Computed values

When CuAu-ordered InGaSb2 [P-4m2] (+1.6% uniaxial strain along [100], other dimensions held) is calculated with GGA-PBEsol, the minimum optical phonon frequency ω_min at the Γ point (imaginary modes negative) is 43.42 cm^-1.

We ran PET-OMat-S (machine-learned potential) on SrYMg4 [P63mc] and found that its minimum optical phonon frequency ω_min at the Γ point (imaginary modes negative) is 58.61 cm^-1.

We ran MACE-MPA-0 (machine-learned potential) on Ga₂AlNAs₂ [No. 44] and found that its minimum optical phonon frequency ω_min at the Γ point (imaginary modes negative) is 85.58 cm^-1.

We ran GGA-PBEsol on a freestanding sheet of VSe₂ (+2% biaxial strain in its plane) and found that its minimum optical phonon frequency ω_min at the Γ point (imaginary modes negative) is 118.3 cm^-1.

We ran PET-OMat-S (machine-learned potential) on TiTaRuCo [P4mm] and found that its minimum optical phonon frequency ω_min at the Γ point (imaginary modes negative) is 125.5 cm^-1.

We ran PET-MAD-S 1.6 (machine-learned potential) on Hf₃Ti₄N₇ [No. 166] and found that its minimum optical phonon frequency ω_min at the Γ point (imaginary modes negative) is 74.25 cm^-1.

When Li6SbBi [R-3m] is calculated with GGA-PBEsol, the minimum optical phonon frequency ω_min at the Γ point (imaginary modes negative) is 57.54 cm^-1.

When ordered In₀.₅Ga₀.₅N [No. 156] (+1.5% biaxial strain in the (0001) plane, other dimensions held) is calculated with r2SCAN meta-GGA, the minimum optical phonon frequency ω_min at the Γ point (imaginary modes negative) is 115.6 cm^-1.

We ran GGA-PBEsol on HfZrO4 [I-4m2] (+3% shear strain between [110] and [001]) and found that its minimum optical phonon frequency ω_min at the Γ point (imaginary modes negative) is 125.2 cm^-1, its average high-frequency dielectric constant is 4.334 and its polarization-averaged long-wavelength refractive index is 2.082.

We ran DFT-LDA on Si₅Ge₇ [No. 143] and found that its minimum optical phonon frequency ω_min at the Γ point (imaginary modes negative) is 69.77 cm^-1.

We ran GGA-PBEsol on ordered In₀.₅Al₀.₅N [No. 122] (+3.6% biaxial strain in the (001) plane, other dimensions held) and found that its minimum optical phonon frequency ω_min at the Γ point (imaginary modes negative) is 145.9 cm^-1.

We ran GGA-PBE on K₂TaSbO₆ [No. 225] and found that its minimum optical phonon frequency ω_min at the Γ point (imaginary modes negative) is 144.2 cm^-1.

When HfSSe [No. 156] (-1% biaxial strain in the (0001) plane) is calculated with PBE+D3(BJ), the minimum optical phonon frequency ω_min at the Γ point (imaginary modes negative) is 108.0 cm^-1.

When trigonal SbI₃ (+0.5% biaxial strain in the (0001) plane) is calculated with PBE+D3(BJ), the minimum optical phonon frequency ω_min at the Γ point (imaginary modes negative) is 36.01 cm^-1, the average high-frequency dielectric constant is 7.507, the polarization-averaged long-wavelength refractive index is 2.740 and the ne − no is -0.332. As measured, unstrained SbI3 (R-3) has an electronic permittivity of 5.3 (in the basal plane), a refractive index of 2.78 (at 589 nm, 298 K) and a size of the birefringence of 0.46 (single crystal, at 700 nm, 295 K, uniaxial negative).

When TiS₂ [No. 194] (-0.5% uniaxial strain along [0001]) is calculated with DFT-LDA, the minimum optical phonon frequency ω_min at the Γ point (imaginary modes negative) is 21.99 cm^-1.

We ran SevenNet-l3i5 (machine-learned potential) on HgZnSeTe [R3m] (-1% biaxial strain in the (10-10) plane) and found that its minimum optical phonon frequency ω_min at the Γ point (imaginary modes negative) is 28.21 cm^-1.